Formula & Space group & System & Functional & Remark & Result & lab value \\
\hline
cubic Cu$_3$SbS$_4$ & P-43m & - & optB88-vdW & - & volume 20.5 Å³ per atom & Cu3SbS4 (I-42m): volume = 19.49 Å³/atom (diffraction) \\
triclinic ordered Pd$_4$AuAl$_{0.5}$In$_{0.5}$ & P-1 & - & MACE-MPA-0 (machine-learned potential) & - & transverse speed of sound in a polycrystal 1.773 km/s; elastic Debye temperature 236.3 K & - \\
orthorhombic ordered Al$_{0.25}$Sc$_{0.25}$In$_{0.5}$N & Cmmm & - & revPBE0 & - & calculated smallest direct gap 2.847 eV & - \\
Sr2IrRuFe2Ge4 & C222 & - & optB88-vdW & doubtful: it includes the strain energy of another functional's geometry & formation energy -0.41 eV per atom & - \\
orthorhombic TaTiW & Imma & on the lattice of ZrTiW & r²SCAN & - & mean distance to the nearest neighbour 2.805 Å; mean distance from the Ta site to its 16 nearest neighbours 3.208 Å & - \\
hexagonal F & P6$_3$/m & - & LDA & without LO-TO splitting & highest zone-center phonon 976 cm⁻¹ & - \\
orthorhombic WPdPt & Cmcm & +1.2% biaxial strain in the (100) plane & PBEsol & - & lowest optical phonon at the zone centre (negative if imaginary) 82.04 cm⁻¹ & - \\
Cu3Au-type PtCu$_3$ & - & +1.2% biaxial strain in the (001) plane & LDA & doubtful & mean Fermi velocity 5.637 10⁵ m/s & - \\
hexagonal Zr$_2$Se & P6$_3$/mmc & +1% biaxial strain in the (11-20) plane & HSE06 & - & density of states within about 0.2 eV of the Fermi level 0.421 states/eV per atom; energy relative to the unstrained cell 2.695 meV/atom; mean in-plane stress, positive in tension 2.155 GPa & - \\
monoclinic GaAlSSe$_2$ & Cc & - & LDA & - & electron effective mass 0.20 electron masses & - \\
WAlO4 & Cmmm & +1% biaxial strain in the (001) plane & r²SCAN & - & volume 10.0 Å³ per atom & unstrained WAlO4 (C2/m): volume = 9.78 Å³/atom (diffraction) \\
Cd3Zn3S5Se & P3m1 & on the lattice of Mg3Zn3S5Se & r²SCAN & without LO-TO splitting & highest zone-center phonon 363 cm⁻¹ & - \\
α-oxygen (O) & - & - & r2SCAN+D3(BJ) & - & largest spin moment on one atom 0.832 μB & - \\
cubic Ni$_7$Zn & Fm-3m & - & MACE-MPA-0 (machine-learned potential) & - & shear modulus (Hill average) 81.79 GPa; Young's modulus (Hill average) 214.4 GPa; elastic constant C11 249.1 GPa; elastic constant C12 158.7 GPa; elastic constant C44 121.6 GPa; Poisson's ratio (Hill average) 0.311 & - \\
tetragonal Rb$_2$CaMgAs$_2$ & P-4m2 & on the lattice of K2CaMgAs2 & TPSSh & - & calculated smallest direct gap 2.177 eV & - \\
Cd5MgSe3Te3 & P3m1 & - & PBEsol & doubtful: the gap is so narrow that the bands may be inverted & electron effective mass 0.06 electron masses & - \\
monoclinic HfMoSn$_2$S$_8$ & C2/m & - & r²SCAN & - & lattice constant a 12.61 Å; lattice constant b 7.420 Å; lattice constant c 7.088 Å; density 4.600 g/cm³; mean distance to the nearest neighbour 2.485 Å; β of the conventional cell 123.2 ° & - \\
monoclinic ordered Sr$_{0.25}$Ca$_{0.75}$SbN & Cm & - & PET-OMAD-S (machine-learned potential) & - & transverse speed of sound in a polycrystal 2.514 km/s; elastic Debye temperature 301.7 K & - \\
orthorhombic CdInNO & Pmc2$_1$ & - & PBEsol & - & lowest optical phonon at the zone centre (negative if imaginary) 56.53 cm⁻¹ & - \\
trigonal NaAgTiF$_6$ & P312 & - & DD-RSH-CAM & - & calculated smallest direct gap 8.631 eV & - \\
hexagonal Mo$_3$N & P-6m2 & - & PET-MAD-S 1.6 (machine-learned potential) & - & formation energy -0.18 eV per atom & - \\
MgPb5SSe5 & P2/m & +4.5% biaxial strain in the (001) plane & r²SCAN & without LO-TO splitting & highest zone-center phonon 206 cm⁻¹ & - \\
orthorhombic ordered CdBeS$_{1.5}$Se$_{0.5}$ & Amm2 & - & PET-OMAD-S (machine-learned potential) & - & shear modulus (Hill average) 30.00 GPa; Young's modulus (Hill average) 78.87 GPa; highest zone-centre vibration of the computed cell 534.0 cm⁻¹; Poisson's ratio (Hill average) 0.315; longitudinal speed of sound in a polycrystal 5.007 km/s; transverse speed of sound in a polycrystal 2.604 km/s & - \\
Zn2CoSn & P63/mmc & - & HSE06 & - & lowest optical phonon at the zone centre (negative if imaginary) 71.88 cm⁻¹ & - \\
hexagonal Lu$_3$ScB$_8$ & P6/mmm & +2% biaxial strain in the (11-20) plane & r²SCAN & - & density of states within about 0.4 eV of the Fermi level 0.271 states/eV per atom; energy relative to the unstrained cell 12.43 meV/atom; mean in-plane stress, positive in tension 8.752 GPa & - \\
orthorhombic TaNb$_2$WP$_4$ & Pmm2 & - & PBEsol & - & formation energy -0.94 eV per atom & - \\
monoclinic ordered In$_{0.5}$Al$_{0.5}$GaO$_3$ & Cm & - & PBEsol & - & lowest optical phonon at the zone centre (negative if imaginary) 98.76 cm⁻¹ & - \\
monoclinic SrPb$_5$Te$_6$ & C2/m & at 3 GPa & PET-OMat-S (machine-learned potential) & - & volume 33.6 Å³ per atom & - \\
YSc2AlN4 & R3m & - & TM & - & volume 11.4 Å³ per atom & - \\
triclinic Li$_2$ReBr$_4$Cl$_2$ & P-1 & - & PET-OMat-S (machine-learned potential) & not the ground state; doubtful: it includes the strain energy of another functional's geometry & formation energy -1.11 eV per atom & - \\
monoclinic ordered In$_{0.5}$Al$_{0.5}$Se & C2/m & on the lattice of InAlS2 & r²SCAN & - & density of states within about 0.2 eV of the Fermi level 0.046 states/eV per atom & - \\
TaW3Mo4 & Pmmm & - & r²SCAN & - & formation energy -0.08 eV per atom & - \\